natroxalate (NaCO2), ε_[010] = -0.5%, uniaxial by PET-OMAD-S (machine-learned potential) -> atomic volume 11.9 Å³ per atom [observed: unstrained NaCO2 (P21/c): volume = 11.71 Å³/atom (140 K, diffraction)]
chalcopyrite AgAlTe2, (001) in-plane biaxial strain of +0.75% by PBE+D3(BJ) -> atomic volume 30.7 Å³ per atom [observed: unstrained AgAlTe2 (I-42d): volume = 29.31 Å³/atom (diffraction)]
orthorhombic As4S4TeSe (Imm2), ε_[100] = +1.5%, uniaxial by DFT-LDA (remark: doubtful: it relaxed to a cell whose proportions differ from the given one's by over 8%) -> atomic volume 23.8 Å³ per atom
vacancy-ordered double perovskite Rb2SeBr6 (Fm-3m) by GGA-PBE -> atomic volume 35.5 Å³ per atom